Compound  Space group  Functional  E_f [eV/atom]  experimental value
GdPd  Cmcm  PBE+D3  -0.84  formation enthalpy -0.8561 eV/atom (powder, direct synthesis calorimetry)
thallium bismuth ditelluride (TlBiTe2)  R-3m  DFT-r2SCAN  -0.36  -